Simulation summary

URh2Pb2 intermetallic in I4/mmm by rVV10 => computed bandgap 0.00 eV
stannite Cu2HgSnSe4 by MVS => computed bandgap 0.30 eV; vs lab value: band gap = 0.17 eV (tetragonal)
USSe in Pnma, +1% uniaxial strain along [100] by rVV10 => computed bandgap 0.00 eV
silver sulphide in Cmcm by PBEsol => computed bandgap 0.97 eV; vs lab value: Ag2S (P21/c): band gap = 1.0 eV (diffuse reflectance spectroscopy)
AlGaS3 (aluminum gallium sulfide) in Pmm2 by SCAN => computed bandgap 2.19 eV
Pd3Sb (palladium antimonide) in Pm-3m, on the lattice of Ni3Sb by PBEsol+DMFT => computed bandgap 0.00 eV
Ga2PAs in P4/mmm, on the lattice of In2PAs by rVV10 => computed bandgap 0.00 eV; vs lab value: unstrained Ga2PAs (alloy, F-43m): band gap = 2.0 eV (300 K)
chlorine in C2/m by TASK => computed bandgap 2.54 eV